Calculated properties

## Ca4GeS5, (100)-oriented film, thickness ≈ 9 Å, indices referred to the ordered cell, Cd substituted for the outermost Ca
BLYP results
theoretical smallest direct gap: 1.771 eV

## ilmenite-type magnesium metagermanate, (10-11) facet, 16.4 Å thick
SCAN results
theoretical smallest direct gap: 3.183 eV
experiment: bulk MgGeO3 (Pbca): optical gap 5.68 eV (polycrystal, 295 K, diffuse reflectance)

## InGa2AsSb2 in Imm2, orthorhombic, (010) facet, 12.9 Å thick
HSE06 results
theoretical smallest direct gap: 1.243 eV

## Cd2HgTe3 in Cc, monoclinic, (010) facet, 20.7 Å thick
HISS results
theoretical smallest direct gap: 1.648 eV